Computed values

Q: What does MACE-MPA-0 (machine-learned potential) give for rhombohedral Cd4SSeTe2 (#160)?
A: The heat of formation is -0.5 eV per atom.

Task: estimate the r2SCAN result for orthorhombic PdLaMg6 (#38) (at 1.5 GPa) (remark: doubtful).
Answer: density of states at the Fermi level 0.612 states/eV per atom

Q: What does PBE give for willemite-II trisilicon tetranitride?
A: The volume per atom is 10 Å3/atom.
Experimentally, Si3N4 (P63/m) has a volume of 10.39 Å³/atom (200 K, diffraction).

Task: estimate the r2SCAN result for Al2PAs (R3m).
Answer: calculated bandgap energy 1.7 eV

Task: estimate the PET-OMat-S (machine-learned potential) result for cubic iron monosulfide (#225) (remark: not the ground state).
Answer: volume per atom 14 Å3/atom
Experimentally, FeS (P-62c) has a volume of 15.11 Å³/atom (diffraction).

Q: What does PBE give for monoclinic Ni2PdRuGe4 (#6) (+0.75% biaxial strain in the (100) plane)?
A: The lattice parameter along the a axis is 5.683 angstrom, the cell length b is 3.306 angstrom, the cell parameter along the c axis is 6.354 angstrom, the theoretical density is 8.561 g/cm³, the nearest-neighbor distance averaged over all atoms is 2.434 angstrom and the shortest bond length from Ru to its first coordination sphere is 2.392 angstrom.

Q: What does PBE give for HfZr2TiO8 (Cm) (at 12 GPa)?
A: The electron band mass is 0.87 mₑ.

Q: What does LDA give for AgTe3 (Im-3m) (+0.75% uniaxial strain along [111])?
A: The strain energy E_s is 0.197 meV/atom and the uniaxial normal stress (compression negative) is 0.310 GPa.

Task: estimate the PBEsol result for BaCuNiSb2 (I-4m2) (remark: doubtful: it includes the strain energy of another functional's geometry).
Answer: heat of formation -0.5 eV per atom

Q: What does SevenNet-0 (machine-learned potential) give for rhombohedral Hf4WC5 (#166) (remark: without LO-TO splitting)?
A: The highest Γ-point phonon frequency is 648 cm⁻¹.

Task: estimate the r2SCAN result for orthorhombic Al2GaSb2As (#44) (+1% biaxial strain in the (001) plane).
Answer: lattice parameter along the a axis 4.297 angstrom, cell length b 12.87 angstrom, cell parameter along the c axis 5.940 angstrom, theoretical density 4.470 g/cm³, nearest-neighbor distance averaged over all atoms 2.545 angstrom and shortest bond length from Ga to its first coordination sphere 2.539 angstrom

Q: What does RPBE give for trigonal Al3Y2BN6 (#156)?
A: The m_h* (harmonic average over directions) is 0.942 mₑ.

Task: estimate the LDA result for fluorite-type cobalt disilicide (remark: without LO-TO splitting).
Answer: highest Γ-point phonon frequency 348 cm⁻¹

Q: What does PET-OMat-S (machine-learned potential) give for orthorhombic Ni2Hf3Si3 (#63) (-2% biaxial strain in the (001) plane)?
A: The volume per atom is 15 Å3/atom.
Experiment gives unstrained Ni2Hf3Si3 (Cmcm) a volume of 15.35 Å³/atom (diffraction).

Task: estimate the mBJ result for monoclinic Zn3Cd2MgO6 (#8) (+3.6% biaxial strain in the (100) plane).
Answer: m_h* (harmonic average over directions) 1.329 mₑ

Task: estimate the PBE result for orthorhombic AuLi2KO2 (#44) (remark: doubtful).
Answer: m_h* (harmonic average over directions) 2.014 mₑ

Q: What does PBE give for monoclinic Ni3PdGe4 (#6) (at 15 GPa)?
A: The density of states at the Fermi level is 0.241 states/eV per atom.

Task: estimate the AM05 result for In4ScSbAs5N (P3m1).
Answer: calculated bandgap energy 0.0 eV

Task: estimate the PBE+D3(BJ) result for hexagonal ordered GaSe0.5S0.5 (#187) (P-6m2 order with 33% unlike pairs).
Answer: volume per atom 23 Å3/atom

Task: estimate the LAK result for monoclinic Mo2WHfN4 (#10) (+4.5% shear strain between [010] and [100]).
Answer: average DOS within approximately ±0.2 eV of the Fermi level 0.430 states/eV per atom

Q: What does PBE+D3(BJ) give for W2MoReSe8 (P3m1) (-0.75% biaxial strain in the (10-10) plane)?
A: The magnetic moment is 0.0 μB per atom.

Q: What does GLLB-SC give for spinel CdAl2O4 (Fd-3m) (-1.6% uniaxial strain along [001])?
A: The electron band mass is 0.37 mₑ.

Task: estimate the PBEsol result for monoclinic CoFeLa2O6 (#12).
Answer: heat of formation -2.5 eV per atom

Q: What does LDA give for GaAl5P3Sb3 (Cm) (-2% uniaxial strain along [010])?
A: The volume per atom is 24 Å3/atom.

Task: estimate the GFN1-xTB (tight binding) result for tetragonal ordered In0.75Ga0.25P (#115) (+0.8% biaxial strain in the (001) plane).
Answer: volume per atom 25 Å3/atom

Task: estimate the HSE06 result for tetragonal RuHfSr2O6 (#123).
Answer: magnetic moment 0.1 μB per atom

Q: What does PBEsol give for orthorhombic manganese disulphide (#62)?
A: The average DOS within approximately ±0.4 eV of the Fermi level is 0.476 states/eV per atom and the largest on-site spin moment is 2.086 μ_B.
Experiment gives MnS2 (pyrite, Pa-3) an ordered moment of 5 μB (for Mn).

Q: What does PBE give for tetragonal RuZrPb2O6 (#99)?
A: The average DOS within approximately ±0.2 eV of the Fermi level is 0.292 states/eV per atom, the DOS spin polarization near E_F is -57.34 % and the largest on-site spin moment is 1.328 μ_B.

Q: What does r2SCAN give for tetragonal YMg2CAs (#99) (on the lattice of Mg2YCP)?
A: The average DOS within approximately ±0.2 eV of the Fermi level is 0.044 states/eV per atom.

Task: estimate the HSE03 result for a sheet of Ga3P2N.
Answer: calculated lowest direct bandgap 2.061 eV

Q: What does vdW-DF-cx give for Mg3Zn4S3Se4 (Imm2) (-4.5% biaxial strain in the (001) plane)?
A: The electron band mass is 0.16 mₑ.

Task: estimate the PBE result for orthorhombic ordered Pb2Si0.5Ge2.5 (#44).
Answer: volume per atom 31 Å3/atom